First-principles data

With DFT-PBEsol, we obtain for NiSi3P4 [I-42m, tetragonal] (biaxially strained by -1.5% in the (001) plane) (remark: without LO-TO splitting) a top optical phonon of 511 cm⁻¹.
In experiments on BaTe (Fm-3m), the volume is 42.62 Å³/atom (diffraction). With DFT-PBEsol, we obtain for NaCl-type BaTe a volume of 41.8 Å³ per atom.
With DFT-r2SCAN, we obtain for TaHfCN [P3m1, trigonal] an energy of formation of -1.21 eV per atom.
Calculations on ordered AlP0.5Sb0.5 [P-4m2, tetragonal] (uniaxially strained by +1.2% along [110]) with DFT-PBEsol yield a lattice constant a of 4.123 Å, a lattice constant c of 5.801 Å, a density of 3.481 g/cm³, a mean distance to the nearest neighbour of 2.476 Å, a shortest distance from P to its first shell of neighbours of 2.429 Å and a longest distance from P to its first shell of neighbours of 2.429 Å.
When ScSi (Cmcm) is measured, the density is 3.36 g/cm³ (CrB type) and a = 3.988, b = 9.882, c = 3.659 Å (powder, experimental cell quoted from ICSD 42946, on the paper's own axes). Calculations on CrB-type ScSi [Cmcm] with DFT-PBEsol yield a density of 3.433 g/cm³, a mean distance to the nearest neighbour of 2.583 Å, a lattice constant a of 3.951 Å, a lattice constant b of 9.832 Å, a lattice constant c of 3.637 Å and a mean distance from the Sc site to its 15 nearest neighbours of 3.152 Å.
With DFT-PBEsol, we obtain for ordered Ge0.25Si0.75 [P-4m2, tetragonal] (+3% shear deformation between [110] and [001]) an energy relative to the unstrained cell of 4.106 meV/atom and a shear stress of 2.116 GPa.
With DFT-PBEsol, we obtain for Zr2TaC3 [I4/mmm] an energy of formation of -0.86 eV per atom.
With DFT-r2SCAN, we obtain for Tl [P6_3/mmc, hexagonal] (1 GPa) a change in volume of -2.965 %.
In experiments on NbSi2 (P6422), the band gap is 0 eV (a metal, no gap). With PW91, we obtain for C40 NbSi2 [P6422] a calculated band gap of 0.00 eV.
Calculations on AlAg [P6_3/mmc, hexagonal] with PET-OMAD-S (machine-learned potential) yield a shear modulus (Hill average) of 32.25 GPa, a Young's modulus (Hill average) of 88.29 GPa, an elastic constant C11 of 153.8 GPa, an elastic constant C12 of 112.3 GPa, an elastic constant C13 of 68.40 GPa and an elastic constant C33 of 203.9 GPa.
Experimentally, Ag (Fm-3m) at ambient pressure has a plasma energy of 9.17 eV (Drude fit to measured dielectric function). With DFT-r2SCAN, we obtain for Ag [Fm-3m] (at 15 GPa) a density of states within about 0.2 eV of the Fermi level of 0.238 states/eV per atom, a mean Fermi velocity of 15.32 10⁵ m/s, a Drude plasma energy (mean over directions) of 9.786 eV and a resistivity times mean free path, ρλ (mean over directions) of 7.971 10⁻¹⁶ Ω m².
With MACE-MPA-0 (machine-learned potential), we obtain for MgCu2-type Al2Sc a volume of 18.3 Å³ per atom.